| Formula | Space group | Case | measured | Functional | Remark | Result |
|---|---|---|---|---|---|---|
| PtCu | R-3m | (10-11) surface, 4.6 Å film | - | r2SCAN | - | WF 5.46 eV |
| tetragonal CoMnNa2As2 | No. 115 | neutral vacant sodium site, calculated in a cell of 24 atoms | - | PBEsol | doubtful | average outward displacement of the defect's nearest neighbors -0.032 Å; largest displacement magnitude among host-lattice atoms 0.112 Å |
| orthorhombic SnCoSc | No. 69 | - | - | PET-OMat-S (machine-learned potential) | - | formation energy per atom -0.29 eV per atom |
| monoclinic SnZrS4 | No. 10 | - | - | PBE+D3(BJ) | - | volume 22.2 Å³/atom |
| cubic strontium hydride (SrH2) | No. 225 | (1 1 1)-oriented surface, 10.2 Å thick layer | - | HSE06@PBE | - | computed bandgap energy 2.60 eV |
| zinc-blende TiC | F-43m | As substituting for C, 1 in 16 | - | PW91 | doubtful | net spin magnetization integrated over the cell 0.440 μ_B; highest spin magnetic moment among all atomic sites 0.037 μ_B |
| monoclinic AlIn4P3Sb2 | No. 8 | - | - | HSE06 | - | computed bandgap energy 0.57 eV |
| monoclinic Na6Cl5Br | No. 12 | neutral vacant chlorine site (site 1 of 3), calculated in a cell of 36 atoms | - | r2SCAN+D4 | - | net spin magnetization integrated over the cell 1 μ_B; highest spin magnetic moment among all atomic sites 0.018 μ_B |
| gamma′-AlCu3(1 0 0) | - | 6.4 Å thick layer | - | EAM (force field) | - | γ_surf 1.20 J/m² |
| monoclinic Al3Ga2InP6 | No. 6 | substitutional silicon on the gallium site (site 2 of 2), substituted fraction x = 1/4 | - | PBEsol | - | computed largest energy gap near the Fermi level 1.070 eV; computed gap between the highest occupied and lowest unoccupied levels 0.000 eV |
| trigonal AlScN2(11-20) | No. 156 | 10.0 Å thick layer | - | PBEsol | - | ionisation energy 4.33 eV |
| SnO | - | In substituting for Sn in a sheet, 25% In | - | PBEsol | doubtful: the average over energy may be far from the value at the Fermi level itself, and can even change the other way | electronic density of states near the Fermi level (within about 0.4 eV) 0.356 states/eV per atom |
| tetragonal Ge2Si5C(1 0 0) | No. 82 | 5.3 Å thick layer | - | PBEsol | - | E_vac − E_CBM 4.29 eV |
| antifluorite sodium oxide | - | - | volume 14.25 Å³/atom (diffraction) | PBEsol+D3(BJ) | - | volume 13.4 Å³/atom |
| hexagonal Al9NiFeBa | No. 187 | neutral aluminum interstitial, calculated in a cell of 24 atoms | - | PBEsol | - | largest displacement magnitude among host-lattice atoms 2.381 Å |
| rhombohedral GaIn2ScO6 | No. 146 | - | - | PBEsol | - | lattice parameter a 5.347 Å; c-axis lattice parameter 14.17 Å |